r2SCAN run on ScZn15Ge16P32 (I-4) (remark: the magnetic order is undecided) finished: maximum local moment m_max = 0.24 μB, μ_0M_s = 0.01 T
r2SCAN run on Rh3Ni5 (Cmmm, no. 65) finished: maximum local moment m_max = 0.98 μB, μ_0M_s = 0.86 T, absolute spin polarisation at the Fermi level = 64 %, energy advantage of parallel spin alignment over the best alternative arrangement = 57 meV per magnetic atom
r2SCAN run on Mn2Se3 (C2/m, no. 12) finished: maximum local moment m_max = 4.12 μB, μ_0M_s = 0.86 T, absolute spin polarisation at the Fermi level = 100 %, energy advantage of parallel spin alignment over the best alternative arrangement = 34 meV per magnetic atom
r2SCAN+rVV10 run on Ga2EuTe4 (Cccm, no. 66) (remark: the magnetic order is undecided) finished: maximum local moment m_max = 6.91 μB, μ_0M_s = 0.00 T, absolute spin polarisation at the Fermi level = 0.00 %, energy advantage of parallel spin alignment over the best alternative arrangement = -1 meV per magnetic atom
BEEF-vdW run on EuNiIn5 (P4/mmm) finished: maximum local moment m_max = 6.83 μB, μ_0M_s = 0.00 T, absolute spin polarisation at the Fermi level = 0.00 %, energy advantage of parallel spin alignment over the best alternative arrangement = -9 meV per magnetic atom
r2SCAN run on Pt2Cr (Cmmm, no. 65) finished: maximum local moment m_max = 3.12 μB, μ_0M_s = 0.00 T, absolute spin polarisation at the Fermi level = 0.00 %, energy advantage of parallel spin alignment over the best alternative arrangement = -207 meV per magnetic atom
r2SCAN run on Mn2Pd6Cu (P42/mnm) finished: maximum local moment m_max = 4.14 μB, μ_0M_s = 0.00 T, absolute spin polarisation at the Fermi level = 0.00 %, energy advantage of parallel spin alignment over the best alternative arrangement = -63 meV per magnetic atom
r2SCAN run on Ir4Ni5 (I4/mmm, no. 139) finished: maximum local moment m_max = 0.86 μB, μ_0M_s = 0.53 T, absolute spin polarisation at the Fermi level = 33 %, energy advantage of parallel spin alignment over the best alternative arrangement = 25 meV per magnetic atom
r2SCAN run on Sr2CuGa3 (Fmmm) finished: maximum local moment m_max = 0.06 μB, μ_0M_s = 0.00 T, absolute spin polarisation at the Fermi level = 0.00 %, energy advantage of parallel spin alignment over the best alternative arrangement = -7 meV per magnetic atom
r2SCAN run on AuSc32Sb31 (Im-3m, no. 229) (remark: the magnetic order is undecided) finished: maximum local moment m_max = 0.17 μB, μ_0M_s = 0.05 T, absolute spin polarisation at the Fermi level = 46 %, energy advantage of parallel spin alignment over the best alternative arrangement = 0.0 meV per magnetic atom
r2SCAN+U run on CoCu2O4 (Fd-3m, no. 227) finished: maximum local moment m_max = 2.28 μB, μ_0M_s = 0.17 T, absolute spin polarisation at the Fermi level = 12 %, energy advantage of parallel spin alignment over the best alternative arrangement = -107 meV per magnetic atom
r2SCAN+U run on nickel orthotellurate (Ni3TeO6) (R3, no. 146) finished: maximum local moment m_max = 1.70 μB, μ_0M_s = 0.00 T, energy advantage of parallel spin alignment over the best alternative arrangement = -11 meV per magnetic atom [observed: ordered moment = 2.03 μB (for Ni, neutron powder diffraction)]
r2SCAN+U run on VNi12Ca7O32 (P1, no. 1) (remark: the magnetic order is undecided) finished: maximum local moment m_max = 0.94 μB, μ_0M_s = 0.06 T, energy advantage of parallel spin alignment over the best alternative arrangement = 0.0 meV per magnetic atom
r2SCAN run on antiperovskite TlTi3C finished: maximum local moment m_max = 0.27 μB, μ_0M_s = 0.00 T, absolute spin polarisation at the Fermi level = 0.00 %, energy advantage of parallel spin alignment over the best alternative arrangement = -6 meV per magnetic atom
r2SCAN run on V5GaC2 (P63/mmc) finished: maximum local moment m_max = 0.85 μB, μ_0M_s = 0.00 T, absolute spin polarisation at the Fermi level = 0.00 %, energy advantage of parallel spin alignment over the best alternative arrangement = -11 meV per magnetic atom
r2SCAN run on Ga12CrDy4 (Im-3m, no. 229) (remark: 4f moments left out; the magnetic order is undecided) finished: maximum local moment m_max = 3.12 μB, μ_0M_s = 0.12 T, absolute spin polarisation at the Fermi level = 11 %, energy advantage of parallel spin alignment over the best alternative arrangement = -4 meV per magnetic atom